Computed values

Cu2ScGaO4 (space group P-3m1) by GW (G₀W₀@PBE) → calculated E_g^dir 2.588 eV
TiSi (space group #65), +1.5% biaxial strain in the (010) plane by GGA-PBEsol → cell parameter a 3.689 Å, unit-cell edge length b 4.020 Å, lattice constant c 3.846 Å, mass per unit volume 4.423 g/cm^3, mean nearest-neighbor separation 2.665 Å, smallest first-neighbour distance of titanium 2.665 Å; vs measured: unstrained TiSi (orthorhombic, Pnma): density 4.24 g/cm³
ordered CsCl0.5Br0.5 (space group #123) by SCAN → E_f -2.20 eV per atom
ordered CdSe0.5Te0.5 (space group #160), +2% biaxial strain in the (0001) plane, other dimensions held by PET-MAD-S 1.6+D3(BJ) (machine-learned potential) → ΔE vs. the undeformed cell 7.362 meV atom⁻¹, mean in-plane stress (negative in compression) 1.791 GPa
Nb2ZrHfO8 (space group #10), -1.5% uniaxial strain along [010] by GGA-PBE → ΔE vs. the undeformed cell 0.897 meV atom⁻¹, uniaxial stress (tension positive) -2.084 GPa
B2NP (space group #156) by GGA-PBE → bulk modulus B_0 214 GPa
BiSbS4 (space group P-6m2) by PBE+D3(BJ) → density of states N(E) averaged over approximately E_F ± 0.2 eV 0.638 states/eV per atom
gamma-CuI (space group #216) by HSE → calculated VBM–CBM gap 2.83 eV; vs measured: band gap 2.95 eV (sphalerite, 298 K, direct)
GaScY2N4 (space group #160) by GGA-PBE (remark: doubtful: it includes the strain energy of another functional's geometry) → E_f -1.49 eV per atom
GeSi3 (space group P3m1), -2.4% biaxial strain in the (0001) plane by GGA-PBE (remark: doubtful: the gap is so narrow that the bands may be crossed or inverted) → calculated E_g^dir 0.829 eV
Pt2NbSi3 (space group #26) by GGA-PBE (remark: doubtful: it includes the strain energy of another functional's geometry) → E_f -0.63 eV per atom
WO3 (space group P4/nmm), -1.5% biaxial strain in the (110) plane by GW (G₀W₀@PBE) → calculated VBM–CBM gap 1.12 eV; vs measured: unstrained WO3 (phase not stated): band gap 2.6 eV (direct)
AlFeLa2O6 (space group #148), +1.6% biaxial strain in the (0001) plane by PET-OMat-S (machine-learned potential) → average volume per atom 11.9 Å3/atom
ordered Ba0.75Sr0.25Si2 (space group #155), -1.6% biaxial strain in the (11-20) plane by GGA-PBEsol → average volume per atom 23.6 Å3/atom
ordered Cd0.25Mg0.75O (space group #156) by GGA-PBE → m_e* 0.33 mₑ
GaInSeTe (space group #160) by PBE+D3(BJ) → E_f -0.33 eV per atom
zinc-blende InP (space group F-43m), +1.5% uniaxial strain along [110], other dimensions held by HSE06@PBE → calculated E_g^dir 1.117 eV; vs measured: unstrained InP (zincblende, F-43m): band gap 1.34 eV (300 K, direct)
AgZr2 (space group Cmmm) by MACE-MPA-0 (machine-learned potential) → average volume per atom 20.8 Å3/atom; vs measured: AgZr2 (I4/mmm): volume 21.08 Å³/atom (diffraction)
InAlNSb (space group P3m1) by PBE+D4 → E_f -0.02 eV per atom
HfNbO4 (space group P-4m2) by MACE-MPA-0 (machine-learned potential) → c11 354.8 GPa, c12 249.4 GPa, c13 90.18 GPa, c33 287.3 GPa, c44 -53.11 GPa
GeSnS2Se2, sheet by GGA-PBEsol → mean nearest-neighbor separation 2.510 Å, z_max − z_min of the atomic positions 3.191 Å, cell parameter a 3.601 Å, unit-cell edge length b 6.245 Å, mean distance d_avg of the 6 nearest atoms from the Ge site 2.495 Å
Si3C2Ge (space group Imm2), -3% biaxial strain in the (001) plane by MS2 → density of states N(E) averaged over approximately E_F ± 0.2 eV 0.118 states/eV per atom
VSiC2 (space group #186), -1.5% uniaxial strain along [1-100] by MACE-MPA-0 (machine-learned potential) → average volume per atom 11.0 Å3/atom
IrLaCa2O6 (space group #148) by GGA-PBE → density of states N(E) averaged over approximately E_F ± 0.2 eV 0.398 states/eV per atom, spin polarization around the Fermi energy -91.42 %, highest spin moment of any atom 1.140 μ_B
YTe3 (space group #63), +3% shear strain between [010] and [001] by vdW-DF-C09 → density of states N(E) averaged over approximately E_F ± 0.2 eV 0.242 states/eV per atom
CuPt-ordered GaP0.5As0.5 by SCAN → average volume per atom 21.4 Å3/atom
GeSi3O8 (space group C2) by rigid-ion Morse (force field) → average volume per atom 14.5 Å3/atom
Zn2MgO3 (space group #156), -2.4% biaxial strain in the (0001) plane by GGA-PBEsol → cell parameter a 3.176 Å, lattice constant c 15.90 Å, mass per unit volume 4.854 g/cm^3, mean nearest-neighbor separation 1.957 Å, smallest first-neighbour distance of oxygen 1.941 Å, longest O bond length in the first coordination shell 1.970 Å
MnTl2NaO3 (space group #136) by PBE+U → net spin moment 0.00 μB/atom
CuPt-type In0.5Ga0.5P, -2% biaxial strain in the (0001) plane by PET-OMAD-S (machine-learned potential) → average volume per atom 22.1 Å3/atom
CrMnP2 (space group P-3m1) by GGA-PBE → average volume per atom 12.4 Å3/atom
Cd4PbS5 (space group #12) by GGA-PBEsol → average volume per atom 20.7 Å3/atom